{"formula": "Zr4N5", "sg": "C2/m", "xc": "HSE06", "V/N [A^3/atom]": 13.1}
{"formula": "AuSbTe", "sg": "C2/c", "xc": "GW (G0W0 from HSE06)", "calculated smallest valence-to-conduction band gap at the same k-point [eV]": 1.060}
{"formula": "Ni4InSn2Sb", "sg": "I4/mmm", "xc": "r2SCAN+rVV10", "V/N [A^3/atom]": 17.5}
{"formula": "SbN2F5", "sg": "Immm", "xc": "LDA", "CBM effective mass [mₑ]": 1.72}
{"formula": "YCr2AlO6", "sg": "R3", "xc": "HSEsol", "K0 [GPa]": 220}
{"formula": "Hg4Zn3Se2Te5", "sg": "R3m", "xc": "r2SCAN", "unit cell dimension a [Å]": 4.423, "lattice constant c [Å]": 76.29, "ρ_calc [g/cm3]": 6.915, "average nearest-neighbor distance [Å]": 2.659}
{"formula": "PbSi5Ge6", "sg": "P3m1", "case": "under 1 GPa pressure", "xc": "PBEsol", "V/N [A^3/atom]": 22.4}
{"formula": "Pb5Si3Ge2", "sg": "Cm", "xc": "HSE03", "density of states within about 0.2 eV of the Fermi energy [states/eV per atom]": 0.239}
{"formula": "Ba2Mg4Ni2ZnCd", "sg": "P4mm", "xc": "r2SCAN+rVV10", "remark": "doubtful", "density of states within about 0.4 eV of the Fermi energy [states/eV per atom]": 0.629}
{"formula": "TiNiSi3", "sg": "Cmmm", "xc": "PET-OMat-S (machine-learned potential)", "VRH shear modulus G [GPa]": 72.72, "Hill-averaged Young's modulus [GPa]": 186.8, "Poisson's ratio (Voigt–Reuss–Hill average)": 0.284, "aggregate compressional wave velocity VP [km/s]": 7.383, "isotropic aggregate VS [km/s]": 4.054, "Debye temperature (elastic) [K]": 554.0}
{"formula": "MnP-type molybdenum monoarsenide", "sg": "Pnma", "xc": "r2SCAN", "longest As–X distance (X = first-shell neighbor) [Å]": 2.977}
{"formula": "Y6WS12", "sg": "R-3", "xc": "PBEsol", "V/N [A^3/atom]": 22.4}
{"formula": "CdHg5SSe5", "sg": "P3m1", "xc": "SOGGA11", "K0 [GPa]": 35}
{"formula": "CuNbO3", "sg": "C2/m", "case": "uniaxial [001] strain of +1%", "xc": "r2SCAN", "remark": "doubtful", "CBM effective mass [mₑ]": 2.15}
{"formula": "MnMoIr6", "sg": "P-6m2", "case": "UUD spin structure", "xc": "rMS-RPBEl", "net magnetization [μ_B/atom]": 0.12}
{"formula": "CrAsS4", "sg": "C2/m", "case": "relaxed from C2", "xc": "CAM-B3LYP", "remark": "doubtful: it includes the strain energy of another functional's geometry", "energy relative to the C2/m (form 1) phase [meV atom⁻¹]": -0.130}
{"formula": "La2Pt3Ag3", "sg": "Amm2", "xc": "LDA", "density of states within about 0.2 eV of the Fermi energy [states/eV per atom]": 0.488}
{"formula": "Sb4Te3", "sg": "R-3m", "xc": "rev-vdW-DF2", "V/N [A^3/atom]": 32.2, "experimental value": "volume 31.50 Å³/atom (293 K, diffraction)"}
{"formula": "Pb5Si4C3", "sg": "Pm", "case": "under 0.5 GPa pressure", "xc": "r2SCAN", "V/N [A^3/atom]": 22.9}
{"formula": "C5H11NO5", "sg": "Cc", "case": "under 6 GPa pressure", "xc": "TASK", "calculated smallest valence-to-conduction band gap at the same k-point [eV]": 5.925}
{"formula": "Zn5HgSe3Te3", "sg": "P3m1", "xc": "SevenNet-l3i5 (machine-learned potential)", "E_f [eV atom⁻¹]": -0.49}
{"formula": "CsYbS2", "sg": "P6_3/mmc", "xc": "SCAN+rVV10", "V/N [A^3/atom]": 27.4}
{"formula": "Mg3Y4Ag", "sg": "P4/mmm", "xc": "r2SCAN", "density of states within about 0.2 eV of the Fermi energy [states/eV per atom]": 0.976}
{"formula": "GdAgGe", "sg": "P6_3/mmc", "xc": "PBEsol", "V/N [A^3/atom]": 21.0, "experimental value": "GdAgGe (P-62m): volume 20.92 Å³/atom (diffraction)"}